Simulation summary

| Compound | Symmetry | System | Functional | Remark | Result | experiment |
|---|---|---|---|---|---|---|
| Sr3Ta2O8 | R-3m | +2% uniaxial strain along [1-100], other dimensions held | r2SCAN | - | computed smallest direct gap 4.811 eV | - |
| GaAl3As2P2 | Pm | - | LAK | - | computed smallest direct gap 2.204 eV | - |
| N-niobia | - | - | HSE06 | - | computed smallest direct gap 3.613 eV | Nb2O5 (orthorhombic T-phase, Pbam): band gap 3.42 eV (powder, UV-vis spectroscopy) |
| MgHg2Zn3Te6 | Pmm2 | - | DSH+SOC | - | computed smallest direct gap 1.385 eV | - |
| C4OS5 | Pc | at 2 GPa | HSE06+D3 | - | computed smallest direct gap 2.313 eV; hole effective mass (harmonic mean over directions) 1.482 mₑ | - |
| FrKLiAuTe2 | P3m1 | - | HSE06 | - | computed smallest direct gap 0.224 eV | - |
| beta-indium monoselenide | P63/mmc | +1% (0001) biaxial strain | rev-vdW-DF2 | doubtful: the gap is so narrow that the bands may be crossed or inverted | computed smallest direct gap 0.050 eV | unstrained InSe (P63/mmc): band gap 1.27 eV (300 K, optical absorption) |
| UBi2O6 | P-3m1 | +2% (0001) biaxial strain | HISS | - | computed smallest direct gap 3.772 eV; hole effective mass (harmonic mean over directions) 1.462 mₑ | - |
| Zr3Pd4As4 | I-42m | - | HSE06 | - | computed smallest direct gap 1.216 eV | - |
| CaZnSiGeN4 | I-4 | +1% (001) biaxial strain | rVV10 | - | computed smallest direct gap 2.416 eV | - |
| Ag2SiSeTe2 | Cmc21 | +1.6% biaxial strain in the (100) plane, other dimensions held | PBEsol | doubtful: the gap is so narrow that the bands may be crossed or inverted | computed smallest direct gap 0.442 eV | - |
| Zn2SiTe4 | I-42m | - | mBEEF | - | computed smallest direct gap 2.014 eV | - |
| C10H6B2F4N4 | C2/m | - | HISS | - | computed smallest direct gap 5.382 eV | - |
| BaBiSbO6 | P312 | on the lattice of BaBiAsO6 | LDA | - | computed smallest direct gap 2.378 eV | - |
| C6H6N4O2 | P-1 | at 4 GPa | DD-r2SCANH | - | computed smallest direct gap 5.361 eV | - |
| ThSnTe3 | P21/m | - | SCAN | - | computed smallest direct gap 0.915 eV | - |
| Cu4ScInAl2S4Se4 | C2 | -2% (100) biaxial strain | LDA | - | computed smallest direct gap 0.985 eV | - |
| Hg3Zn2Se5 | Cm | +1% uniaxial deformation along [100] | HSE06 | - | computed smallest direct gap 0.604 eV | - |
| Hf3TiS8 | - | free-standing 2D crystal, under an in-plane biaxial strain of +3% | r2SCAN | - | computed smallest direct gap 1.138 eV | - |
| C2H5O3Re | P21/c | at 4.5 GPa | HSE06+D3 | - | computed smallest direct gap 4.802 eV | - |
| C6H3Cl3 | C2/c | at 2 GPa | HSE06+D3 | - | computed smallest direct gap 4.462 eV; hole effective mass (harmonic mean over directions) 1.584 mₑ | - |
| Ba4Sb2S | I4/mmm | - | MN12-SX | - | computed smallest direct gap 1.184 eV | - |
| ScNbO4 | Cmmm | - | evGW0@r2SCAN | - | computed smallest direct gap 3.936 eV | ScNbO4 (monoclinic wolframite-type, P2/c): band gap 4.8 eV (powder, UV-vis diffuse reflectance) |
| Ga2SeS | P-6m2 | - | GW (G0W0@PBEsol) | - | computed smallest direct gap 2.171 eV | - |
| hexagonal zinc(II) selenide | - | -2.25% axial strain along [1-100] at fixed cross-section | PBEsol | - | computed smallest direct gap 1.285 eV | unstrained ZnSe (wurtzite, P63mc): band gap 2.8 eV (0 K, direct) |
| Cd6Zn2Se5Te3 | P3m1 | +1.5% shear, axes [0001] and [1-100] | HSE06 | - | computed smallest direct gap 0.919 eV; strain energy per atom -0.185 meV/atom; stress in shear 0.216 GPa | - |
| CsIrS2 | R3m | - | PBEsol+SOC | - | computed smallest direct gap 1.279 eV | - |
| bismuth oxyselenide | I4/mmm | - | HSE06 | - | computed smallest direct gap 2.179 eV | - |
| KSbBr4 | C2/m | - | rev-vdW-DF2 | - | computed smallest direct gap 1.793 eV | - |
| Pb9Sb8S21 | C2/c | - | LDA | - | computed smallest direct gap 1.558 eV | band gap 1.5 eV (powder, diffuse reflectance absorption edge) |
| monoclinic AgCNS | - | (100) in-plane biaxial strain of -1.5%, no out-of-plane cell relaxation | HSE06 | - | computed smallest direct gap 3.752 eV | - |
| Ba3Sc4O9 | R-3 | - | DD-r2SCANH | - | computed smallest direct gap 6.154 eV | - |